First-principles data

* tetragonal Cu1 Nd2 O4 in I4/mmm, #139, +1.5% axial strain in the [001] direction: MACE-MPA-0 (machine-learned potential) volume 14.1 A^3/atom; vs experimental value: unstrained Cu1 Nd2 O4 (I4/mmm): volume = 13.53 Å³/atom (diffraction)